According to r²SCAN, orthorhombic Ca2SbPtN2 (Pmmm, #47) has an atomic volume of 18.3 A^3/atom.
According to HSE, orthorhombic hafnium boride (Hf3B4) (Immm, #71) has an atomic volume of 11.6 A^3/atom.
According to HSE, orthorhombic intermetallic IrNi5 (Cmmm, #65) (under biaxial strain of -0.75% in the (010) plane) (remark: doubtful: the cell isn't fully relaxed) has an atomic volume of 11.8 A^3/atom.
According to LAK, rhombohedral barium calcium sulfide (BaCaS2) (R-3m, #166) (under biaxial strain of +0.8% in the (0001) plane) has an atomic volume of 28.7 A^3/atom.
According to r2SCAN-L, monoclinic intermetallic Ti4MoWAl6 (C2/m, #12) has an atomic volume of 15.5 A^3/atom.
At the PET-OMat-S (machine-learned potential) level, tetragonal copper silicide (Cu4Si) (I-42m, #121) shows an atomic volume of 13.5 A^3/atom.
Measurements on CaO (Fm-3m) find a volume of 13.91 Å³/atom (diffraction). At the r²SCAN level, rock salt calcium oxide (Fm-3m, #225) shows an atomic volume of 13.8 A^3/atom.
Experimentally, unstrained As2Se3 (C2/m) has a volume of 23.13 Å³/atom (diffraction). According to rVV10, As2Se3 (C2/m) (-3% uniaxial strain along [100]) has an atomic volume of 24.6 A^3/atom.
At the r²SCAN level, rhombohedral AlB3P4 (R3m, #160) shows an atomic volume of 13.7 A^3/atom.
According to DFT-LDA, KPdO6Br (P312) has an atomic volume of 13.9 A^3/atom.
At the rVV10 level, monoclinic Ti2S3Se (C2/m, #12) shows an atomic volume of 20.4 A^3/atom.
According to PET-OMAD-S (machine-learned potential), Ti2WAu (Ama2) has an atomic volume of 15.8 A^3/atom.
At the PET-OMAD-S (machine-learned potential) level, Cs2K3NaH4F2 (C2) shows an atomic volume of 22.7 A^3/atom.
At the r²SCAN level, hexagonal intermetallic MnIn (P6/mmm, #191) shows an atomic volume of 21.3 A^3/atom.
At the HSE level, tetragonal intermetallic PtAu4 (I4/m, #87) (under biaxial strain of -0.75% in the (100) plane) shows an atomic volume of 16.9 A^3/atom.
According to r2SCAN+SOC, hexagonal hafnium tungsten nitride (HfWN2) (P-6m2, #187) has an atomic volume of 12.5 A^3/atom.
At the HISS level, tetragonal ZrHfCN (I-4m2, #119) shows an atomic volume of 12.1 A^3/atom.
According to r²SCAN, orthorhombic lithium rhodium oxide (Li3RhO4) (Cmmm, #65) has an atomic volume of 8.8 A^3/atom.
At the vdW-DF3-opt2 level, orthorhombic GeSiC (Imm2, #44) (+1.5% strain applied along the [100] axis) shows an atomic volume of 14.5 A^3/atom.
According to HISS, monoclinic Rb2Zn2OSe2 (C2/m, #12) has an atomic volume of 24.0 A^3/atom.
At the DFT-LDA level, rhombohedral Ge3C (R-3m, #166) (under biaxial strain of +1.6% in the (0001) plane) shows an atomic volume of 16.8 A^3/atom.
At the SCAN level, tetragonal sodium aluminum tin selenide (NaAlSnSe4) (I-4, #82) shows an atomic volume of 29.3 A^3/atom.
At the HSE level, cubic intermetallic BaPt4Zn (F-43m, #216) shows an atomic volume of 19.0 A^3/atom.
In experiments on Nb3B4 (Immm), the volume is 10.97 Å³/atom (diffraction). According to r²SCAN, orthorhombic niobium boride (Nb3B4) (Immm, #71) has an atomic volume of 10.5 A^3/atom.